Calculated properties

Pt16Sn16S15 (R3, No. 146) by r²SCAN → phonon thermal conductivity κph in the direction where it is highest, from the Boltzmann equation with r2SCAN at 300 K 6.38 W m⁻¹ K⁻¹
cubic BAs, temperature: 300 by r²SCAN+rVV10 → phonon thermal conductivity κph in the direction where it is highest, from the Boltzmann equation with r2SCAN at 300 K 1427.65 W m⁻¹ K⁻¹, Tr(κL)/3 of the isotopically pure material at 300 K (BTE, r2SCAN functional) 1675.33 W m⁻¹ K⁻¹, 4-phonon to total scattering rate ratio for heat-carrying modes (phonon BTE, r2SCAN, 300 K) 24.0 %, Λ at κ_cum/κL = 0.5 (r2SCAN phonon BTE, 300 K) 1294.5 nm, lattice thermal conductivity κa at 300 K from r2SCAN BTE calculations 1427.65 W m⁻¹ K⁻¹, b-axis lattice thermal conductivity at 300 K from the Boltzmann transport equation with r2SCAN 1427.65 W m⁻¹ K⁻¹; vs experiment: thermal conductivity = 11.4 W/(cm K), or 1140 W/(m K) (zincblende)
2H-WS2, temperature: 300 by r²SCAN+rVV10 → phonon thermal conductivity κph in the direction where it is highest, from the Boltzmann equation with r2SCAN at 300 K 195.70 W m⁻¹ K⁻¹, Tr(κL)/3 of the isotopically pure material at 300 K (BTE, r2SCAN functional) 173.74 W m⁻¹ K⁻¹, 4-phonon to total scattering rate ratio for heat-carrying modes (phonon BTE, r2SCAN, 300 K) 5.1 %, Λ at κ_cum/κL = 0.5 (r2SCAN phonon BTE, 300 K) 350.8 nm, lattice thermal conductivity κa at 300 K from r2SCAN BTE calculations 195.70 W m⁻¹ K⁻¹, b-axis lattice thermal conductivity at 300 K from the Boltzmann transport equation with r2SCAN 195.70 W m⁻¹ K⁻¹; vs experiment: thermal conductivity = 124 W/(m K) (in the basal plane, 295 K)
LuAgMgTe3 (R3m, No. 160), temperature: 300 by r²SCAN → phonon thermal conductivity κph in the direction where it is highest, from the Boltzmann equation with r2SCAN at 300 K 1.16 W m⁻¹ K⁻¹, Tr(κL)/3 of the isotopically pure material at 300 K (BTE, r2SCAN functional) 1.05 W m⁻¹ K⁻¹, 4-phonon to total scattering rate ratio for heat-carrying modes (phonon BTE, r2SCAN, 300 K) 32.8 %, Λ at κ_cum/κL = 0.5 (r2SCAN phonon BTE, 300 K) 44.1 nm, lattice thermal conductivity κa at 300 K from r2SCAN BTE calculations 1.16 W m⁻¹ K⁻¹, b-axis lattice thermal conductivity at 300 K from the Boltzmann transport equation with r2SCAN 1.16 W m⁻¹ K⁻¹